Simulation summary

GGA-PBE gives RbLaBi (I4/mmm) a heat of formation of -0.5 eV per atom. GGA-PBEsol predicts that WMoN2 (P3m1, no. 156) (remark: doubtful: it includes the strain energy of another functional's geometry) has a heat of formation of -0.3 eV per atom. RPBE+D3 gives Sn2CO6 (C222, no. 21) (remark: doubtful: it includes the strain energy of another functional's geometry) a heat of formation of -1.0 eV per atom. GGA-PBE gives Mn2Cu3In (Cmc21) a heat of formation of 0.2 eV per atom. GGA-PBEsol gives YGaO3 (R-3) (R-3 order with 43% unlike pairs) a heat of formation of -2.6 eV per atom. MS2 gives a sheet of HfWS2Se2 (remark: doubtful: it includes the strain energy of another functional's geometry) a heat of formation of -0.9 eV per atom. PET-OMAD-S+D3(BJ) (machine-learned potential) gives Zn6S2Se3Te (P3m1, no. 156) a heat of formation of -0.6 eV per atom. PET-OMat-S (machine-learned potential) predicts that Cu2AuSn (F-43m, no. 216) has a heat of formation of 0.1 eV per atom. GGA-PBE predicts that Sm6V2Ga (Immm, no. 71) has a heat of formation of 0.1 eV per atom. GGA-PBE predicts that Sr2ScNbO6 (I4/m, no. 87) has a heat of formation of -3.2 eV per atom. GGA-PBEsol predicts that Al3AsSb2 (I-4m2, no. 119) has a heat of formation of -0.2 eV per atom. GGA-PBEsol predicts that AgPd2AuIn2 (P3m1, no. 156) has a heat of formation of -0.3 eV per atom. Experiment gives HfSiO4 (I41/amd) a formation enthalpy of -2050 kJ/mol (powder, 298 K, drop solution calorimetry). GGA-PBEsol gives hafnium orthosilicate (HfSiO4) (R-3m, no. 166) a heat of formation of -2.6 eV per atom. GGA-PBEsol predicts that Ce2Zn17 (R-3m, no. 166) (remark: doubtful: it includes the strain energy of another functional's geometry) has a heat of formation of -0.2 eV per atom. revPBE predicts that titanium orthosilicate (TiSiO4) (Cmmm, no. 65) (remark: doubtful: it includes the strain energy of another functional's geometry) has a heat of formation of -2.6 eV per atom. PET-OMat-S (machine-learned potential) gives RuCoIrSi6 (I4mm, no. 107) a heat of formation of -0.4 eV per atom. GGA-PBEsol gives NbMo (Pm-3m, no. 221) a heat of formation of -0.1 eV per atom. GGA-PBE predicts that In2PAs (C2, no. 5) has a heat of formation of -0.2 eV per atom. GGA-PBE predicts that CdMgC2S6 (R-3, no. 148) has a heat of formation of -0.2 eV per atom. PBE+U predicts that CaNi2SnO6 (Amm2, no. 38) has a heat of formation of -1.6 eV per atom. r²SCAN gives ZnIn2PbO6 (P-6m2, no. 187) a heat of formation of -1.4 eV per atom. MACE-MPA-0 (machine-learned potential) gives TaWRe (Amm2, no. 38) a heat of formation of -0.1 eV per atom. SevenNet-l3i5 (machine-learned potential) gives Pb2Zn5S6Se (R3m, no. 160) a heat of formation of -0.6 eV per atom. SCAN predicts that BaPd2As2 (P4/mmm, no. 123) (remark: doubtful: it includes the strain energy of another functional's geometry) has a heat of formation of -0.9 eV per atom.